DFT results

Calculations on KSrIr4Ge4 in P4/mmm (no spin) with DFT-r2SCAN yield an atomic volume of 20 Å3/atom.

With r2SCAN+U, we obtain for Cl₄FeLi in Fdd2, no. 43 an atomic volume of 21 Å3/atom.

Calculations on Ag₂TlTm in Fm-3m, no. 225 with DFT-r2SCAN yield an atomic volume of 21 Å3/atom.

With r2SCAN+rVV10, we obtain for Cl₂F₂Nb in Immm, no. 71 an atomic volume of 19 Å3/atom.

With rev-vdW-DF2, we obtain for AsF₇Ge in P1, no. 1 an atomic volume of 17 Å3/atom.

Calculations on Rb3La2Sb3 in Pmmn with r2SCAN+rVV10 yield an atomic volume of 44 Å3/atom.

Calculations on AuF₃La₂O₂ in C2/m, no. 12 with DFT-HSE06 yield an atomic volume of 18 Å3/atom.

With r2SCAN+rVV10, we obtain for gamma-MnS an atomic volume of 21 Å3/atom. In the lab, MnS (F-43m) shows a volume of 21.95 Å³/atom (diffraction).

Calculations on Cu₃Sn in P6₃/mmc, no. 194 with DFT-r2SCAN yield an atomic volume of 14 Å3/atom. Experiment gives Cu3Sn (Cmcm) a volume of 14.29 Å³/atom (293 K, diffraction).

With r2SCAN+rVV10, we obtain for C₂O₄Pb in P4₂/mnm, no. 136 an atomic volume of 14 Å3/atom.

With DFT-r2SCAN, we obtain for AgAlSiS4 in I-4 an atomic volume of 21 Å3/atom.

Calculations on BiCe₂GaIn₄ in I4/mmm, no. 139 with DFT-r2SCAN yield an atomic volume of 26 Å3/atom.

With r2SCAN+rVV10, we obtain for Cl₂CsI in Pnnm, no. 58 an atomic volume of 37 Å3/atom. Measurements on Cl2CsI (R-3m) find a volume of 35.27 Å³/atom (diffraction).

With DFT-PBE, we obtain for Cl₃CrK in Pnma, no. 62 an atomic volume of 24 Å3/atom.

Calculations on Br₅MnTl₃ in C2/c, no. 15 with r2SCAN+U+rVV10 yield an atomic volume of 30 Å3/atom.

With r2SCAN+rVV10, we obtain for AuSbTe in P3m1, no. 156 an atomic volume of 25 Å3/atom.